DFT results

Ba₂HFBr₂ in P4̄m2 by r2SCAN => m_e* 0.55 m_0
B20 RuGe, uniaxially strained by -1% along [110] by B3PW91 (remark: doubtful) => computed lowest direct bandgap 1.066 eV [experiment: unstrained RuGe (B20 cubic, P213): band gap = 0.15 eV (ceramic, electrical resistivity)]
Ba2ZnSeO6 in Fm-3m, -1.2% biaxial strain in the (001) plane by vdW-DF3-opt1 => softest optical mode frequency at q = 0 (negative if unstable) 96.78 cm^-1
Ti₃Zn₂CuGa₆ in C2/m by LDA (remark: doubtful: it includes the strain energy of another functional's geometry) => E_form -0.44 eV atom⁻¹
copper indium disulfide in C2/m by LDA+U => computed E_gap 0.97 eV [experiment: CuInS2 (I-42d): band gap = 1.5 eV (optical absorption and thermoreflectance)]
BeCd2ZnSe4 in R3m by LDA => computed lowest direct bandgap 0.746 eV
Pd₃CuZn₂ in P4/mmm by r2SCAN => DOS within ~0.4 eV of E_F 0.265 states/eV per atom
CaAg₂Ge₂ in I4/mmm by WC => volume per atom 20.2 Å^3/atom [experiment: volume = 20.49 Å³/atom (diffraction)]
ScSbSe₃ in P2₁/m, uniaxially strained by -2% along [100] by HSE06+D3(BJ) => volume per atom 24.6 Å^3/atom
Pt₃GeSi₂ in C222 by PBEsol => E_form -0.41 eV atom⁻¹
Ba₄CdTe₅ in I4/mmm by HSE06 => computed E_gap 1.34 eV
BeZnSe₂ in P4̄m2 by PBEsol => computed lowest direct bandgap 2.353 eV
AgGaTe2 in I-42d by PET-OMAD-S (machine-learned potential) => volume per atom 30.0 Å^3/atom [experiment: volume = 29.51 Å³/atom (diffraction)]
InGa2AsSb2 in P3m1, -4.5% biaxial strain in the (10-10) plane, other dimensions held by PBEsol => DOS within ~0.2 eV of E_F 0.072 states/eV per atom, total energy per atom referenced to zero strain 49.50 meV per atom, avg. in-plane stress (+ = tension) -6.776 GPa
molybdenum tetraboride in P6₃/mmc by SCAN (remark: doubtful: it includes the strain energy of another functional's geometry) => E_form -0.22 eV atom⁻¹
MgSnPAs in I2₁2₁2₁ by LDA => m_e* 0.09 m_0
Ti₃Co₂Cu in P4/mmm, +3% biaxial strain parallel to (001) by PBEsol => volume per atom 13.3 Å^3/atom
AgSc4AlSe8 in P-42m by r2SCAN => direction-averaged hole mass m_h (harmonic mean) 1.182 m_0
WMoAl2 in Pm by r2SCAN => DOS within ~0.2 eV of E_F 0.470 states/eV per atom, direction-averaged Drude plasma frequency 5.214 eV, (ρλ)_avg over directions 10.92 10⁻¹⁶ Ω m²
silver indium ditelluride in I4̄2d by r2SCAN => unit cell dimension a 6.519 Å, cell length c 12.84 Å, ρ 5.819 g/cm^3, mean nearest-neighbour distance 2.803 Å, smallest separation between any silver atom and another atom 2.797 Å [experiment: a = 6.406, c = 12.56 Å (chalcopyrite), density = 6.08 g/cm³ (chalcopyrite)]
KMg4Sb3 in P4/mmm by HSE06 (remark: without LO-TO splitting) => top zone-centre optical mode 279 cm^-1
CuGa₃Bi₂Se₂ in P4̄m2 by HSE06 => DOS within ~0.2 eV of E_F 0.030 states/eV per atom, G_Hill 26.28 GPa, modulus of elasticity (Hill average) 67.29 GPa, elastic stiffness constant C11 95.63 GPa, elastic stiffness constant C12 21.53 GPa, elastic stiffness constant C13 38.99 GPa
PtTe in R3̄m by optB88-vdW => volume per atom 24.6 Å^3/atom [experiment: volume = 22.65 Å³/atom (diffraction)]
Mg₂ZnO₃ in I4/mmm, uniaxial strain ∥ [001]: +1.6%, transverse dimensions constant by TM => computed E_gap 2.29 eV
BeHg3S4 in I-42m, -1% biaxial strain in the (001) plane by PET-OMAD-S (machine-learned potential) => softest optical mode frequency at q = 0 (negative if unstable) 31.89 cm^-1
wurtzite magnesium telluride, [112̄0], [0001] shear strain component = +1.5% by PET-OMat-S (machine-learned potential) => total energy per atom referenced to zero strain 0.255 meV per atom, shear stress σ_s 0.157 GPa
MgCd₄Se₃Te₂ in R3m by B3LYP => volume per atom 32.3 Å^3/atom
beta-HfMo2O8 in C2/c, -3% uniaxial strain along [100] by HSE06 => unit cell dimension a 10.99 Å, unit-cell edge length b 8.236 Å, cell length c 7.453 Å, ρ 5.767 g/cm^3, mean nearest-neighbour distance 1.815 Å, shortest bond length from Mo to its first coordination sphere 1.658 Å [experiment: HfMo2O8 (C2/c): a = 11.414, b = 7.91, c = 7.439 Å (powder X-ray diffraction, on the paper's own axes)]
InZrCu₄ in F4̄3m by PBEsol (remark: without LO-TO splitting) => top zone-centre optical mode 309 cm^-1
YTi2Mn3 in P4/mmm by PET-OMat-S (machine-learned potential) (remark: without LO-TO splitting) => top zone-centre optical mode 232 cm^-1
Ti₃Zn₂Cd in Cmmm, at the lattice parameters of Ti₃Zn₂Ga by HSE06 => DOS within ~0.2 eV of E_F 0.428 states/eV per atom, spin polarisation near the Fermi level 5.99 %, maximum site-projected spin moment 0.820 μ_B
Pd5Zn in Cmmm by MS-PBEl => DOS within ~0.2 eV of E_F 1.005 states/eV per atom